Computed values

Within r2SCAN+SOC, MoNbW8 (No. 2) is found to have a calculated band gap of 0.00 eV.
Within HSE06+D3(BJ), tin disulfide (SnS2) (No. 166) (biaxially strained by +1.6% in the (0001) plane) is found to have a calculated band gap of 1.97 eV. In experiments on unstrained SnS2 (hexagonal, P-3m1), the band gap is 2.22 eV (300 K).
silver tungsten sulfide (Ag2WS4) (No. 121) (using the Ag2WSe4 cell parameters) was studied in HSE06, where its calculated band gap equals 2.13 eV.
ordered CdS0.25Se0.75 (No. 215) was studied in HSE06, where its calculated band gap equals 1.62 eV.
Al2GaN3 (No. 71) was studied in DSH, where its calculated band gap equals 4.77 eV. When Al2GaN3 (alloy, P63mc) is measured, the band gap is 4.87 eV (film, optical transmittance and reflectance).
V4NiPd (Cmmm) (-3% biaxial strain in the (001) plane) was studied in r2SCAN+rVV10, where its calculated band gap equals 0.00 eV.
Within r2SCAN, BiSbIn2O6 (No. 31) ([001] axis strained uniaxially by +1%) is found to have a calculated band gap of 2.44 eV.
HfGa2MgO6 (No. 146) was studied in HSE06, where its calculated band gap equals 5.43 eV.
Within DD-RSH-CAM+SOC, AuRb2F (No. 166) is found to have a calculated band gap of 3.15 eV.
Cd2YSbO6 (R3) (on the lattice of Cd2YBiO6) was studied in GW (G₀W₀@r2SCAN), where its calculated band gap equals 3.21 eV.
Within HSE06, ScSbSe3 (No. 11) is found to have a calculated band gap of 1.21 eV.
ordered Hf0.5Zr0.5B (No. 38) was studied in HSE06, where its calculated band gap equals 0.00 eV.